Simulation summary

With r2SCAN meta-GGA, we obtain for Ca2TeCl2 (P-3m1) (remark: doubtful) a m_h* (harmonic average over directions) of 0.644 m₀. With HSE06 hybrid DFT, we obtain for La2GeS5(100) (Pbam) (7.7 Å thick) an ionisation energy of 6.70 eV. Experiment gives undoped BiTaO4 (P-1) a band gap of 2.77 eV (powder, UV-visible diffuse reflectance). With SOGGA11, we obtain for a substitutional Zr impurity at the Ta site (ZrTa) (site 2 of 2) in triclinic bismuth tantalate (1 out of 4) (remark: doubtful: the moment doesn't fit the electron count, so bands are partly filled on this k-mesh) a calculated largest E_g near the Fermi energy of 2.721 eV and a calculated E_gap (HOMO-LUMO) of 0.000 eV. With HSE06 hybrid DFT, we obtain for LuSF(11-20) (R-3m) (3.9 Å thick) an electron affinity (EA) of 3.07 eV. With DFT-LDA, we obtain for Ga3AlAuCu3Zr4 (R3m) (remark: doubtful: it includes the strain energy of another functional's geometry) a mixing energy relative to Zr4Au4AlGa3 and Zr4Cu4AlGa3 in the P-43m structure of 13.04 meV per atom. Calculations on Sn2Rh4YCa(11-20) (P-6m2) (4.4 Å thick) with r2SCAN+SOC yield a workfunction of 3.72 eV. Calculations on a neutral H interstitial (H_i) in NbHf2TiC4 (P2/m) (cell size N_atoms = 32) with r2SCAN+SOC yield a DOS near E_F (about ±0.4 eV) of 0.242 states/eV per atom. Calculations on an atomically thin sheet of CaSr2I6 (C2/m) (1L nanosheet) with HSE06+D3 yield an average nearest-neighbour interatomic distance of 3.217 Å, a thickness between the outermost atoms of 3.643 Å, a unit cell dimension a of 4.692 Å and a unit cell dimension b of 24.45 Å. Calculations on ordered Hg0.25Zn0.75S0.25Se0.75 (Cm) with r2SCAN meta-GGA yield a calculated lowest direct bandgap of 1.028 eV. Experimentally, Sr2IrO4 (I41/acd) has a volume of 13.89 Å³/atom (diffraction). With DFT (PBEsol), we obtain for Sr2IrO4 (I4/mmm) (remark: doubtful) an average volume per atom of 13.6 Å³ per atom. Calculations on a neutral La vacancy defect (VLa) in ordered LaPd2Ge1.5Si0.5 (P-4m2) (cell size N_atoms = 30) with HSE06 hybrid DFT yield a DOS near E_F (about ±0.4 eV) of 0.402 states/eV per atom. With DFT (PBEsol), we obtain for a neutral Ir vacancy defect (VIr) (8-fold site) in Ir3FeHf4 (I4/mmm) (cell size N_atoms = 32) (remark: doubtful) a net spin magnetic moment per cell of 3.63 Bohr magnetons. With mBEEF, we obtain for Pt6AgIn (P4/mmm) a DOS near E_F (about ±0.4 eV) of 0.795 states/eV per atom. Calculations on a neutral Sb antisite on the Ga site (SbGa) (site 4 of 7) in Ga7P6Sb (R3m) (cell size N_atoms = 42) with r2SCAN meta-GGA (remark: doubtful) yield a calculated largest E_g near the Fermi energy of 0.205 eV. Calculations on a neutral N interstitial in Y2MnNi4P3 (P-4m2) (40-atom cell, from the pure elements) with r2SCAN+rVV10 (remark: doubtful: it includes the strain energy of another functional's geometry) yield an E_form of 0.39 eV. With r2SCAN meta-GGA, we obtain for a neutral Nb antisite on the Zr site (NbZr) in NbTi3ZrN5 (R3m) (cell size N_atoms = 40) (remark: doubtful: the cells may differ in a second way, such as a distortion that only some of them made, so their differences needn't come from the stated change) a maximum displacement of a host atom from its unrelaxed position of 0.119 Å.